First-principles data

PET-OMat-S (machine-learned potential) predicts that Au3Pd2In [P-6m2] has an E_f of -0.14 eV/atom.
r2SCAN gives powellite (calcium molybdenum oxide) (+2% uniaxial strain along [001], other dimensions held) a wavenumber of the lowest-lying optical phonon at the Brillouin zone centre (negative if imaginary) of 109.0 cm⁻¹, an average ε_∞ of 3.687, a n_avg (long-wavelength limit, mean over directions) of 1.920 and a double refraction (n_e − n_o) of 0.003. As measured, unstrained CaMoO4 (powellite, I41/a) has a size of the birefringence of 0.011 (at 589 nm). As measured, unstrained CaMoO4 (powellite, tetragonal, I41/a) has a refractive index of 1.974 (at 589 nm).
r2SCAN predicts that Ca₃GeS₄ [Pmm2, #25] has a calculated E_g of 1.35 eV.
PBEsol gives Hf₂N₂S [P6₃/mmc, #194] a m_h* (harmonic average over directions) of 0.422 mₑ, a Voigt–Reuss–Hill shear modulus of 80.44 GPa, a VRH-averaged elastic modulus E of 210.7 GPa, a C11 of 304.2 GPa and a C12 of 172.5 GPa.
r2SCAN+D3(BJ)-ATM gives KCd₂InTe₂Se₂ [Fmm2, #42] (remark: doubtful: the cell and its end members may not have kept one structure) a mixing enthalpy with respect to I-42m KCd₂InSe₄ and I-42m KCd₂InTe₄ of -9.999 meV atom⁻¹.
PBEsol predicts that AlCdInO₄ [R3m, #160] has a wavenumber of the lowest-lying optical phonon at the Brillouin zone centre (negative if imaginary) of 68.09 cm⁻¹.
PBEsol gives NaYSeTe [I2₁2₁2₁, #24] (-0.8% biaxial strain in the (001) plane) (remark: doubtful: it relaxed to a cell whose proportions differ from the given one's by over 8%) a strain-induced change in total energy of 0.926 meV atom⁻¹ and a ⟨σ_∥⟩ (tension positive) of -0.582 GPa.
HSE06 gives CuAl [Cmme] a calculated E_g of 0.00 eV. Experiment gives CuAl (C2/m) a band gap of 0 eV (metallic, no gap).
HSE06 predicts that TiRuNiAl [F-43m] has a density of states within about 0.2 eV of the Fermi energy of 0.496 states/eV per atom and a ⟨v_F⟩ of 5.677 10⁵ m/s.
r2SCAN gives Zr2Zn2GaSn [P-6m2] (on the lattice of Zr2Zn2GaAl) a ρ_0λ along c of 8.736 10⁻¹⁶ Ω m².
r2SCAN+rVV10 predicts that zinc monosulfide [P3m1, #156] (-2% biaxial strain in the (11-20) plane) has a calculated minimum direct band gap of 2.744 eV. Experimentally, unstrained ZnS (sphalerite, F-43m) has a band gap of 3.6 eV.
HSE06+D3(BJ) predicts that bismuth scandium oxide [R-3, #148] has a wavenumber of the lowest-lying optical phonon at the Brillouin zone centre (negative if imaginary) of 111.1 cm⁻¹.
MS1 predicts that CdZnS2 [P-4m2] (+0.8% uniaxial strain along [001]) has a calculated minimum direct band gap of 1.880 eV.
rigid-ion Morse (force field) predicts that rock-salt CaO [Fm-3m] has a cell volume per atom of 13.6 Å³/atom. Measurements on CaO (Fm-3m) find a volume of 13.92 Å³/atom (300 K, diffraction).
PBEsol gives Mn₃Co [Pm-3m, #221] (remark: doubtful) a wavenumber of the lowest-lying optical phonon at the Brillouin zone centre (negative if imaginary) of 135.6 cm⁻¹.
PBEsol gives InGa₂AlSb₄ [Cm, #8] a shear sound speed (polycrystalline) of 2.277 km/s and a Θ_D (elastic) of 242.4 K.
LDA gives infinite-layer SrCuO2 [P4/mmm] a cell volume per atom of 12.4 Å³/atom.
PET-MAD-S 1.6 (machine-learned potential) gives GaAlSb2 [R3m] (+1.2% biaxial strain in the (0001) plane) a cell volume per atom of 29.8 Å³/atom.
r2SCAN gives ZnVO3 [Cmcm] a calculated E_g of 1.72 eV.
LDA gives TiNbRh₄Al₂ [Pmm2, #25] (remark: doubtful: the average over energy may be far from the value at the Fermi level itself, and can even change the other way) a density of states within about 0.2 eV of the Fermi energy of 0.748 states/eV per atom.
r2SCAN gives GaBAs₂ [P3m1, #156] (-1.2% biaxial strain in the (0001) plane) a cell volume per atom of 17.7 Å³/atom.
PBEsol gives BaAl [Pm-3m, #221] a cell volume per atom of 33.4 Å³/atom.
HSE06 gives Cu2SnS3 [Cc] (-1% uniaxial strain along [001]) a calculated minimum direct band gap of 0.541 eV.
r2SCAN gives digallium pentatelluride [I4/m, #87] (-1.2% biaxial strain in the (001) plane) an ε_⊥ (normal to the (001) plane) of 0.406 %.
r2SCAN predicts that BaSrTa₂N₂O₄ [I4mm, #107] has a cell volume per atom of 13.9 Å³/atom.
PBEsol gives Be₂ZnSe₂Te [I-4m2, #119] a calculated E_g of 2.01 eV.
HSE06 predicts that C49 zirconium disilicide (-1.5% uniaxial strain along [100]) has a wavenumber of the lowest-lying optical phonon at the Brillouin zone centre (negative if imaginary) of 156.9 cm⁻¹.
SCAN gives MgPt₂In [Fm-3m, #225] a density of states within about 0.2 eV of the Fermi energy of 0.378 states/eV per atom and a ⟨v_F⟩ of 9.398 10⁵ m/s.
EAM (force field) gives Al₃CuNi₂ [Imma, #74] a cell volume per atom of 16.4 Å³/atom.
PBEsol gives CaLaPdAg [F-43m, #216] an E_f of -0.47 eV/atom.
optB88-vdW gives CaZr2Pt3 [P4/mmm] a cell volume per atom of 20.2 Å³/atom.
HSEsol gives Sc₄Au₆CuAg [I4mm, #107] a cell volume per atom of 17.5 Å³/atom.